Formula & Symmetry & Case & Method & Remark & Formation enthalpy [eV atom⁻¹] & lab value \\
\hline
Na₅InS₄ & P2₁/m & - & HSE06 & - & -1.1 & - \\
LaBiFe2O6 & R32 & - & WC & doubtful: it includes the strain energy of another functional's geometry & -1.9 & - \\
Mg₂Cd₃Se₂Te₃ & Imm2 & - & r2SCAN+rVV10 & doubtful: it includes the strain energy of another functional's geometry & -0.8 & - \\
antimony selenide iodide & Pnma & - & LDA & - & -0.5 & formation enthalpy = -77.31 kJ/mol (powder, 298 K, electromotive force) \\
Ag₂HgSeI₂ & Cmc2₁ & - & HSE06 & doubtful: it includes the strain energy of another functional's geometry & -0.4 & - \\
Sn₂GeS₃ & - & two-dimensional crystal & MACE-MPA-0 (machine-learned potential) & - & -0.4 & - \\
Y3IrO7 & Cmcm & - & PBEsol & - & -2.8 & - \\
CuPt₂NiAl₄ & Pmmm & - & r2SCAN+rVV10 & doubtful: it includes the strain energy of another functional's geometry & -0.7 & - \\
Ca₂BiSb & R3m & - & HSE06 & doubtful: it includes the strain energy of another functional's geometry & -0.9 & - \\
distrontium stannate & P4₂/ncm & - & LDA & doubtful: it includes the strain energy of another functional's geometry & -2.8 & - \\
Ta4NbW3Ir2 & Amm2 & - & r2SCAN+rVV10+SOC & doubtful: it includes the strain energy of another functional's geometry & -0.3 & - \\
Rb₂NiSb₂ & Cmcm & - & r2SCAN+rVV10 & - & -0.4 & - \\
LaScZn₂ & P4/mmm & - & AM05 & doubtful: it includes the strain energy of another functional's geometry & -0.3 & - \\
LaIrZn & Pnma & - & HSE06 & doubtful: it includes the strain energy of another functional's geometry & -0.7 & - \\
CaMg₂Cu₂ & C2/m & - & HSE06 & doubtful: it includes the strain energy of another functional's geometry & -0.1 & - \\
Ru₂CuAl₃ & P4/mmm & - & PBEsol & - & -0.6 & - \\
CoRh₃Cu₄Al₈ & Imm2 & - & PBEsol & - & -0.6 & - \\
WCoPt2 & Cmcm & - & optPBE-vdW & - & -0.2 & - \\
Ta2Co3Si & P63/mmc & - & MACE-MPA-0 (machine-learned potential) & - & -0.5 & - \\
Sc₂Se₂Te & Immm & - & HSE06 & - & -1.8 & - \\
CdHg₂S₂Se & Cmc2₁ & - & SG4 & doubtful: it includes the strain energy of another functional's geometry & -0.3 & - \\
Y₄Cd₄Al₃Ga & Imm2 & - & PBEsol & - & -0.4 & - \\
Rh₃In₄ & R-3m & - & HSE06 & doubtful: it includes the strain energy of another functional's geometry & -0.6 & - \\
PdZn₅ & Cmmm & - & r2SCAN & - & -0.2 & - \\
Y₂Au₂Bi & P4/mbm & - & r2SCAN+D3(BJ) & - & -0.9 & - \\
Ca₂Al₇Ga & C222 & - & HSE06 & doubtful: it includes the strain energy of another functional's geometry & -0.2 & - \\
CsAgBr₃ & I4/mmm & - & BEEF-vdW & - & -1.1 & - \\
Pt₃AuSb₈ & R-3 & - & OFR2 & doubtful: it includes the strain energy of another functional's geometry & -0.4 & - \\
Sr₆Pt₂Pd & P-31m & - & r2SCAN & - & -0.6 & - \\
BaMgAgGa & R3m & - & r2SCAN & doubtful: it includes the strain energy of another functional's geometry & -0.3 & - \\
tetragonal Heusler FeRh₂Sn & - & - & HSE06 & doubtful: it includes the strain energy of another functional's geometry & -0.6 & - \\
Pb₂CdHgSn₄Se₈ & P2/m & - & PBEsol & - & -0.4 & - \\